Simulation summary

When Cs1 F2 Rb1 (P4/mmm) is calculated with PET-MAD-S 1.6 (machine-learned potential), the elastic stiffness constant C44 is 8.35 GPa, the VRH Poisson's ratio is 0.294, the polycrystalline P-wave velocity is 3.168 km s⁻¹, the transverse acoustic velocity v_T in polycrystalline form is 1.710 km s⁻¹ and the elastic Debye temperature θ_D is 194.5 K. We ran PBEsol+D3(BJ) on kesterite-type Cu2HgSnSe4 and found that its elastic stiffness constant C44 is 24.14 GPa, its VRH Poisson's ratio is 0.380, its polycrystalline P-wave velocity is 3.632 km s⁻¹, its transverse acoustic velocity v_T in polycrystalline form is 1.599 km s⁻¹ and its elastic Debye temperature θ_D is 185.7 K. We ran MACE-MPA-0 (machine-learned potential) on Al2 O6 Ti1 Y1 (R3) and found that its elastic stiffness constant C44 is 83.71 GPa, its VRH Poisson's ratio is 0.304, its polycrystalline P-wave velocity is 8.022 km s⁻¹, its transverse acoustic velocity v_T in polycrystalline form is 4.256 km s⁻¹ and its elastic Debye temperature θ_D is 648.1 K. We ran SevenNet-l3i5 (machine-learned potential) on Si3 Sn7 (R3m) and found that its elastic stiffness constant C44 is 13.42 GPa, its VRH Poisson's ratio is 0.327, its Vickers hardness (empirical model) is 2.472 GPa, its polycrystalline P-wave velocity is 3.616 km s⁻¹, its transverse acoustic velocity v_T in polycrystalline form is 1.833 km s⁻¹ and its elastic Debye temperature θ_D is 194.3 K. We ran MACE-MPA-0 (machine-learned potential) on Hg1 O3 Zn2 (P3m1) and found that its elastic stiffness constant C44 is 16.78 GPa, its VRH Poisson's ratio is 0.386, its polycrystalline P-wave velocity is 4.330 km s⁻¹, its transverse acoustic velocity v_T in polycrystalline form is 1.863 km s⁻¹ and its elastic Debye temperature θ_D is 259.0 K. When fcc Cu is calculated with DFT-PBE, the elastic stiffness constant C44 is 77.73 GPa. In the lab, Cu (Fm-3m) shows a C44 of 75 GPa (cubic, single crystal, 298 K). We ran PET-MAD-S 1.6 (machine-learned potential) on Al4PAs3 (P-4m2) and found that its elastic stiffness constant C44 is 54.42 GPa, its VRH Poisson's ratio is 0.253, its Vickers hardness (empirical model) is 6.277 GPa, its polycrystalline P-wave velocity is 6.097 km s⁻¹, its transverse acoustic velocity v_T in polycrystalline form is 3.505 km s⁻¹ and its elastic Debye temperature θ_D is 411.7 K. We ran DFT (r2SCAN) on rock salt TiN and found that its elastic stiffness constant C44 is 175.2 GPa, its VRH Poisson's ratio is 0.226, its polycrystalline P-wave velocity is 10.18 km s⁻¹, its transverse acoustic velocity v_T in polycrystalline form is 6.057 km s⁻¹ and its elastic Debye temperature θ_D is 941.8 K. In the lab, TiN (Fm-3m) shows a C44 of 170 GPa (cubic), a Poisson's ratio of 0.19 (cubic), a longitudinal speed of sound of 9.4 km/s (Brillouin scattering), a transverse speed of sound of 5.72 km/s (Brillouin scattering) and a Debye temperature of 636 K (rock-salt (B1)). We ran PET-OMat-S (machine-learned potential) on Al1 Ga1 Sb2 (R3m) and found that its elastic stiffness constant C44 is 25.92 GPa, its VRH Poisson's ratio is 0.248, its Vickers hardness (empirical model) is 4.383 GPa, its polycrystalline P-wave velocity is 4.298 km s⁻¹, its transverse acoustic velocity v_T in polycrystalline form is 2.489 km s⁻¹ and its elastic Debye temperature θ_D is 264.3 K. Measurements on Al0.5Ga0.5Sb (alloy, F-43m) find a Knoop hardness of 335 kgf/mm², or 3.29 GPa (polycrystal). We ran DFT-PBE on Ga1 Li3 Sr1 Te4 (P-43m) and found that its elastic stiffness constant C44 is 7.87 GPa, its VRH Poisson's ratio is 0.353, its polycrystalline P-wave velocity is 3.207 km s⁻¹, its transverse acoustic velocity v_T in polycrystalline form is 1.529 km s⁻¹ and its elastic Debye temperature θ_D is 161.1 K. We ran MACE-MPA-0 (machine-learned potential) on Co2 Ti1 W1 (P4/mmm) and found that its elastic stiffness constant C44 is 112.6 GPa, its VRH Poisson's ratio is 0.330, its polycrystalline P-wave velocity is 5.470 km s⁻¹, its transverse acoustic velocity v_T in polycrystalline form is 2.754 km s⁻¹ and its elastic Debye temperature θ_D is 390.7 K. When Al1 N2 W1 (P6_3/mmc) is calculated with SevenNet-l3i5 (machine-learned potential), the elastic stiffness constant C44 is 23.25 GPa, the largest normal-mode wavenumber at the simulation cell's Brillouin-zone center is 478.5 cm⁻¹, the VRH Poisson's ratio is 0.426, the polycrystalline P-wave velocity is 5.935 km s⁻¹, the transverse acoustic velocity v_T in polycrystalline form is 2.133 km s⁻¹ and the elastic Debye temperature θ_D is 335.8 K. When w-InN is calculated with DFT-PBEsol, the elastic stiffness constant C44 is 47.74 GPa, the VRH Poisson's ratio is 0.323, the Vickers hardness (empirical model) is 8.154 GPa, the polycrystalline P-wave velocity is 5.476 km s⁻¹, the transverse acoustic velocity v_T in polycrystalline form is 2.797 km s⁻¹ and the elastic Debye temperature θ_D is 374.2 K. Experimentally, it has a Vickers hardness of 11.2 GPa and a Debye temperature of 660 K (wurtzite, calorimetric, calorimetry). Experimentally, InN (P63mc) has a C44 of 55 GPa (film, grazing-incidence inelastic x-ray scattering). When Co2 Fe1 Ni1 (P4/mmm) is calculated with PET-OMat-S (machine-learned potential), the elastic stiffness constant C44 is 132.3 GPa. We ran MACE-MPA-0 (machine-learned potential) on Al3 Cu1 Ni1 Ru1 (P3m1) and found that its elastic stiffness constant C44 is 46.50 GPa, its VRH Poisson's ratio is 0.341, its polycrystalline P-wave velocity is 6.099 km s⁻¹, its transverse acoustic velocity v_T in polycrystalline form is 2.997 km s⁻¹ and its elastic Debye temperature θ_D is 426.7 K. We ran PET-MAD-S 1.6+D3(BJ) (machine-learned potential) on AgBiF4 (R-3m) and found that its elastic stiffness constant C44 is 19.38 GPa, its VRH Poisson's ratio is 0.339, its polycrystalline P-wave velocity is 3.869 km s⁻¹, its transverse acoustic velocity v_T in polycrystalline form is 1.909 km s⁻¹ and its elastic Debye temperature θ_D is 256.8 K. When Au (Fm-3m) is calculated with DFT (r2SCAN), the elastic stiffness constant C44 is 26.58 GPa, the VRH Poisson's ratio is 0.442, the polycrystalline P-wave velocity is 3.111 km s⁻¹, the transverse acoustic velocity v_T in polycrystalline form is 1.004 km s⁻¹ and the elastic Debye temperature θ_D is 130.9 K. As measured, it has a C44 of 42.4 GPa (cubic, single crystal, 298 K, adiabatic), a Poisson's ratio of 0.42 (fcc), a longitudinal speed of sound of 3240 m/s (293 K, hard drawn), a transverse speed of sound of 1.19 km/s (polycrystal) and a Debye temperature of 165 K (fcc, 0 K, calorimetric). We ran PET-OMAD-S+D3(BJ) (machine-learned potential) on Ag1 S3 Ta1 (R3c) and found that its elastic stiffness constant C44 is 22.97 GPa, its VRH Poisson's ratio is 0.435, its polycrystalline P-wave velocity is 4.136 km s⁻¹, its transverse acoustic velocity v_T in polycrystalline form is 1.405 km s⁻¹ and its elastic Debye temperature θ_D is 178.7 K. When Hf1 N2 Zr1 (P-6m2) is calculated with PET-OMAD-S (machine-learned potential), the elastic stiffness constant C44 is 140.3 GPa, the VRH Poisson's ratio is 0.239, the polycrystalline P-wave velocity is 6.370 km s⁻¹, the transverse acoustic velocity v_T in polycrystalline form is 3.732 km s⁻¹ and the elastic Debye temperature θ_D is 545.2 K. We ran CHGNet 0.3.0 (machine-learned potential) on 4H-Si (P63/mmc) and found that its elastic stiffness constant C44 is 41.55 GPa, its VRH Poisson's ratio is 0.254, its Vickers hardness (empirical model) is 6.652 GPa, its polycrystalline P-wave velocity is 7.633 km s⁻¹, its transverse acoustic velocity v_T in polycrystalline form is 4.383 km s⁻¹ and its elastic Debye temperature θ_D is 531.0 K. When Si (Fd-3m) is measured, the Poisson's ratio is 0.28 (298 K), the longitudinal speed of sound is 8.95 km/s (298 K, isotropic average from elastic moduli) and the Debye temperature is 658 K (value at 0 K). When Si (cubic, Fd-3m) is measured, the transverse speed of sound is 5.3 km/s. When Si (diamond, Fd-3m) is measured, the Knoop hardness is 1150 kgf/mm² (300 K). We ran MACE-MPA-0 (machine-learned potential) on HfWC2 (P4/mmm) (on the lattice of HfNbC2) and found that its elastic stiffness constant C44 is 160.5 GPa, its VRH Poisson's ratio is 0.224, its polycrystalline P-wave velocity is 6.091 km s⁻¹, its transverse acoustic velocity v_T in polycrystalline form is 3.634 km s⁻¹ and its elastic Debye temperature θ_D is 523.4 K. We ran MACE-MPA-0 (machine-learned potential) on Fe3 Ni3 Pt2 (P4mm) and found that its elastic stiffness constant C44 is 115.7 GPa. When C2 Mo1 Ta1 (P-3m1) is calculated with SevenNet-l3i5 (machine-learned potential), the elastic stiffness constant C44 is 121.8 GPa, the VRH Poisson's ratio is 0.298, the polycrystalline P-wave velocity is 6.223 km s⁻¹, the transverse acoustic velocity v_T in polycrystalline form is 3.339 km s⁻¹ and the elastic Debye temperature θ_D is 493.9 K. We ran rigid-ion Morse (force field) on O6 Si1 Sn1 Zn2 (R3) and found that its elastic stiffness constant C44 is 88.92 GPa. We ran PET-MAD-S 1.6 (machine-learned potential) on B2 N1 P1 (R3m) and found that its elastic stiffness constant C44 is 176.6 GPa, its VRH Poisson's ratio is 0.209, its Vickers hardness (empirical model) is 24.46 GPa, its polycrystalline P-wave velocity is 11.86 km s⁻¹, its transverse acoustic velocity v_T in polycrystalline form is 7.194 km s⁻¹ and its elastic Debye temperature θ_D is 1145 K. We ran PET-OMAD-S (machine-learned potential) on Al5N2PAs2 (R3m) and found that its elastic stiffness constant C44 is 33.99 GPa, its VRH Poisson's ratio is 0.340, its Vickers hardness (empirical model) is 5.048 GPa, its polycrystalline P-wave velocity is 6.382 km s⁻¹, its transverse acoustic velocity v_T in polycrystalline form is 3.144 km s⁻¹ and its elastic Debye temperature θ_D is 409.7 K. We ran PET-OMAD-S (machine-learned potential) on Cd2 Se1 Te2 Zn1 (P3m1) and found that its elastic stiffness constant C44 is 13.86 GPa, its VRH Poisson's ratio is 0.344, its polycrystalline P-wave velocity is 3.426 km s⁻¹, its transverse acoustic velocity v_T in polycrystalline form is 1.672 km s⁻¹ and its elastic Debye temperature θ_D is 179.8 K. We ran MACE-MPA-0 (machine-learned potential) on ScGaAl2S6 (R3) and found that its elastic stiffness constant C44 is 32.86 GPa, its VRH Poisson's ratio is 0.327, its polycrystalline P-wave velocity is 6.570 km s⁻¹, its transverse acoustic velocity v_T in polycrystalline form is 3.332 km s⁻¹ and its elastic Debye temperature θ_D is 418.8 K. We ran DFT-PBEsol on Br3 Cl1 Rb4 (Im-3m) and found that its elastic stiffness constant C44 is 7.49 GPa, its VRH Poisson's ratio is 0.259, its polycrystalline P-wave velocity is 2.823 km s⁻¹, its transverse acoustic velocity v_T in polycrystalline form is 1.611 km s⁻¹ and its elastic Debye temperature θ_D is 166.5 K. When In2 P1 Sb1 (R3m) is calculated with PET-OMat-S (machine-learned potential), the elastic stiffness constant C44 is 19.12 GPa. We ran PET-OMAD-S (machine-learned potential) on C1 Mo1 N1 Zr1 (R3m) and found that its elastic stiffness constant C44 is 180.3 GPa, its VRH Poisson's ratio is 0.264, its polycrystalline P-wave velocity is 7.509 km s⁻¹, its transverse acoustic velocity v_T in polycrystalline form is 4.250 km s⁻¹ and its elastic Debye temperature θ_D is 632.2 K. When Ga3 In1 P2 Sb2 (R3m) is calculated with SevenNet-0 (machine-learned potential), the elastic stiffness constant C44 is 16.34 GPa, the VRH Poisson's ratio is 0.321, the Vickers hardness (empirical model) is 2.864 GPa, the polycrystalline P-wave velocity is 3.835 km s⁻¹, the transverse acoustic velocity v_T in polycrystalline form is 1.968 km s⁻¹ and the elastic Debye temperature θ_D is 219.6 K.